Simulation summary

formula & symmetry & system & method & remark & result & observed \\
\hline
PtLaPO & P4/nmm & - & PBEsol+SOC & - & calculated energy band gap 0.00 eV & - \\
In5GaTe8 & I-4 & -1.5% uniaxial strain along [001] & PET-MAD-S 1.6 (machine-learned potential) & - & V/N 32.9 A^3/atom & - \\
C$_5$FeO$_5$ & C2/c & (001) plane strained biaxially by +2%, remaining dimensions unchanged & HISS & - & average electron effective mass 3.45 m_0 & - \\
C$_2$H$_4$N$_2$Se$_2$ & P2$_1$/c & - & MS1 & doubtful: it includes the strain energy of another functional's geometry & formation energy from the elements 0.14 eV/atom & - \\
Sn$_4$Si$_3$ & R3m & (0001) biaxial strain, ε = -1% & DFT (r2SCAN) & - & relative change in the (0001) interplanar spacing 0.469 % & - \\
Al$_3$AgP$_2$Se$_2$ & P$\bar{4}$m2 & constrained to the AgAl$_3$As$_2$Se$_2$ lattice & WC & doubtful & directional harmonic mean hole mass ⟨1/m$_h$*⟩⁻¹ 0.460 m_0 & - \\
C$_4$H$_5$N$_2$O$_3$P & P2$_1$/c & under 4 GPa & rVV10 & doubtful & directional harmonic mean hole mass ⟨1/m$_h$*⟩⁻¹ 2.469 m_0 & - \\
MgCs$_2$H$_4$ & I4/mmm & - & DFT (PBEsol) & - & formation energy from the elements -0.29 eV/atom & - \\
Pd$_{14}$PtFe & Amm2 & - & DFT (PBEsol) & - & net magnetic moment μ 0.48 μB per atom & - \\
FeCuBr$_2$I$_2$ & P1 & (010) biaxial strain, ε = -2% & r2SCAN+rVV10 & doubtful & directional harmonic mean hole mass ⟨1/m$_h$*⟩⁻¹ 1.615 m_0 & - \\
D022 vanadium trialuminide & I4/mmm & - & MACE-MPA-0 (machine-learned potential) & - & formation energy from the elements -0.27 eV/atom & formation enthalpy -111 kJ/mol (at 298 K, by calorimetry) \\
AlPd$_6$Ta & P4/mmm & uniaxially strained by +1% along [001] & DFT (r2SCAN) & - & N(E) within ~0.2 eV of E$_F$ 0.135 states/eV per atom; E(ε) − E(0) 0.857 meV per atom; uniaxial stress (+ tensile, − compressive) 1.885 GPa & - \\
MoZnH$_6$ & R$\bar{3}$m & - & DFT (PBEsol) & - & formation energy from the elements 0.33 eV/atom & - \\
A-type lanthana & - & (11$\bar{2}$0) plane strained biaxially by +2%, remaining dimensions unchanged & PBE0@PBE & - & calculated E$_g$ (direct) 6.573 eV & La2O3 (C-form, Ia-3): optical gap 5.6 eV (film, onset of strong absorption, UV absorption edge) \\
TiSiO4 & I41/a & - & TASK & - & calculated energy band gap 3.19 eV & - \\
Ag2UO4 & Cmmm & - & r2SCAN+D4 & doubtful & average ε$_∞$ 5.029; orientationally averaged refractive index in the long-wavelength limit 2.243 & - \\